1. orthorhombic CsHoZnTe3 (space group Cmcm): HSE06 (remark: 4f levels left out) calculated min. direct gap 2.10 eV, calculated band gap in the presence of spin-orbit coupling 1.84 eV, calculated smallest direct gap including spin–orbit coupling (SOC) 1.87 eV [expt.: band gap 2.12 eV (orthorhombic, approximate), band gap 2.12 eV (approximate value)]
2. AuRhO2 (space group P63/mmc): HSE06 calculated min. direct gap 2.55 eV, calculated band gap in the presence of spin-orbit coupling 1.63 eV, calculated smallest direct gap including spin–orbit coupling (SOC) 2.39 eV
3. orthorhombic BaCu2SnSe4 (space group Ama2): HSE06 calculated min. direct gap 1.57 eV, calculated band gap in the presence of spin-orbit coupling 1.50 eV, calculated smallest direct gap including spin–orbit coupling (SOC) 1.50 eV [expt.: band gap 1.72 eV (orthorhombic), optical gap 1.72 eV (roughly, at an unstated temperature)]
4. triclinic K2MgSi3O8 (space group P1): HSE06 calculated min. direct gap 6.32 eV, calculated band gap in the presence of spin-orbit coupling 6.23 eV
5. trigonal NaCe2Br6 (space group P-31m): HSE06 calculated min. direct gap 0.80 eV
6. corundum-type Mg4Nb2O9: GW (G₀W₀@r2SCAN) calculated min. direct gap 6.09 eV, quasiparticle weight at the valence band maximum 0.77, quasiparticle renormalization factor Z at the CBM 0.81, calculated band gap in the presence of spin-orbit coupling 6.07 eV, calculated smallest direct gap including spin–orbit coupling (SOC) 6.07 eV
7. hexagonal Ba2CuAgAs2 (space group P-6m2): HSE06 calculated min. direct gap 0.80 eV, calculated band gap in the presence of spin-orbit coupling 0.45 eV, calculated smallest direct gap including spin–orbit coupling (SOC) 0.74 eV
8. C18H14N2O5 (space group Cmc21): HSE06 calculated min. direct gap 3.48 eV, calculated band gap in the presence of spin-orbit coupling 3.48 eV
9. rhombohedral AgRuF6 (space group R-3): HSE06 calculated min. direct gap 2.01 eV
10. monoclinic RbKGeSeS2 (space group C2/m): r2SCAN+rVV10 calculated min. direct gap 2.39 eV
11. Cs2TlIBr2 (space group I4/mmm): r2SCAN+rVV10 calculated min. direct gap 3.15 eV, calculated band gap in the presence of spin-orbit coupling 2.71 eV
12. trigonal EuMg5As4 (space group P-3m1): HSE06 calculated min. direct gap 1.50 eV
13. monoclinic GaCl3 (space group C2/m): HSE06 calculated min. direct gap 5.61 eV, calculated band gap in the presence of spin-orbit coupling 5.60 eV
14. NaCrVO5 (space group C2/c): HSE06 calculated min. direct gap 1.68 eV
15. BiTeCl (space group P63mc): HSE06 calculated min. direct gap 1.84 eV, calculated band gap in the presence of spin-orbit coupling 0.78 eV, calculated smallest direct gap including spin–orbit coupling (SOC) 0.82 eV [expt.: band gap 0.77 eV (an absorption edge that doping may raise slightly, at 5 K, by infrared transmission, on thin flakes), band gap 0.7 eV (polar hexagonal layered, optical spectroscopy)]
16. monoclinic C6H12MnN8O2 (space group C2/c): HSE06 calculated min. direct gap 2.75 eV